Computed values

compound  space group  system  observed  functional  remark  result
Sn5SiO12  Cm  -  -  MACE-MPA-0 (machine-learned potential)  -  V/N 16.7 A^3/atom
InY3O  Pm-3m  in the Y3AlO lattice  -  PBEsol  -  EPC constant λ 0.297; electron mean free path (EMFP) at 300 K 7.858 nm
magnetite (Fe3O4)  Fd-3m  -3% uniaxial strain along [001]  unstrained Fe3O4 (inverse spinel, Fd-3m): saturation moment per atom = 0.586 μB (low temperature)  HSE06  -  magnetic moment 2.00 Bohr magnetons per atom
PtZrSTeSe2  Cm  -  -  HSE06+D3(BJ)  doubtful: it includes the strain energy of another functional's geometry  ΔE_f -0.88 eV/atom
TaNO  I41md  -  TaNO (C2/m): smallest direct gap = 2.59 eV (powder, optical)  HSE06  -  calculated minimum direct band gap 3.027 eV
MgHgS2  R-3m  -  -  HSE06  doubtful  conduction-band effective mass 0.28 mₑ
K5H4I  Immm  -  -  r²SCANh  -  calculated VBM–CBM gap 4.50 eV
tin disulfide (SnS2)  R-3m  -1.6% (0001) biaxial strain  unstrained SnS2 (CdI2 type (C6), P-3m1): smallest direct gap = 2.88 eV (direct transition, optical absorption)  mTASK  -  calculated minimum direct band gap 2.711 eV
Pt2Ta  I4/mmm  -  -  r2SCAN  -  ρλ figure of merit for basal-plane transport 14.09 10⁻¹⁶ Ω m²; ρ_0 × λ (∥ c) 14.87 10⁻¹⁶ Ω m²
CuRbO  I4/mmm  -  -  r²SCAN+D3(BJ)-ATM  -  lowest optical phonon frequency at Γ (imaginary shown as negative) 48.35 1/cm; mean high-frequency relative permittivity 3.632; long-wavelength index of refraction (isotropic average) 1.906
zinc-blende BeSe  F-43m  +2.4% biaxial strain in the (111) plane  -  SevenNet-l3i5 (machine-learned potential)  -  lowest optical phonon frequency at Γ (imaginary shown as negative) 437.5 1/cm
zinc telluride (ZnTe)  I4/m  -  ZnTe (F-43m): formation enthalpy = -28.1 kcal/mol, or -0.609 eV/atom (298 K)  r²SCAN+D3(BJ)-ATM  doubtful: it includes the strain energy of another functional's geometry  ΔE_f -0.38 eV/atom
ThSi2-type YSi2  I41/amd  -  -  HSE06  -  lowest optical phonon frequency at Γ (imaginary shown as negative) 106.8 1/cm
CuScCaTe3  P21/m  -  -  PET-OMat-S (machine-learned potential)  -  lowest optical phonon frequency at Γ (imaginary shown as negative) 27.76 1/cm; directionally averaged lattice thermal conductivity κ_L at 300 K 1.338 W/(m·K); mean κ_lat of the monoisotopic crystal at T = 300 K 1.343 W/(m·K)
GaCoF6  R-3  -  -  CHGNet 0.3.0 (machine-learned potential)  -  bulk modulus B 33 GPa
GaInB2N4  I-42m  at p = 4.5 GPa  -  PBEsol  without LO-TO splitting  ω_max(Γ) 912 1/cm
MnCu2SiSe4  I-42m  in the Cu2CdSiSe4 lattice  -  PBEsol+DMFT  -  largest long-lived d-shell local moment in the paramagnetic state 4.836 μB; largest instantaneous d-shell magnetic moment 4.853 μB
Hf3Ti3Fe4Ni2  I4/mmm  -  -  PET-OMat-S (machine-learned potential)  -  polycrystalline transverse sound velocity 2.030 km s⁻¹; Debye temperature from elastic constants 280.4 K
Hg3MgS3Te  Pmn21  -  -  PET-OMat-S+D3(BJ) (machine-learned potential)  -  bulk modulus B 51 GPa
AuSrSb  P-6m2  ε = +1.6% along [11-20], all other strain components zero  -  MACE-MPA-0 (machine-learned potential)  -  total energy per atom referenced to zero strain 2.231 meV/atom; σ_uniaxial (tensile > 0) 1.520 GPa
Al3GaBP5  R3m  +1% (0001) biaxial strain  -  PET-OMat-S+D3(BJ) (machine-learned potential)  -  V/N 18.7 A^3/atom
TaNiF6  Fm-3m  -  -  r2SCAN  -  ΔE_f -2.83 eV/atom
Re2NbZr  P4/mmm  shear strain of +1.12% between the [100] and [001] directions  -  PBEsol+SOC  -  density of states within about 0.2 eV of the Fermi energy 0.604 states/eV per atom; Fermi velocity averaged over the Fermi surface 5.158 10⁵ m/s
GaAl2PAs2  P3m1  +2.4% biaxial strain in the (0001) plane  -  HSE06  -  calculated VBM–CBM gap 1.89 eV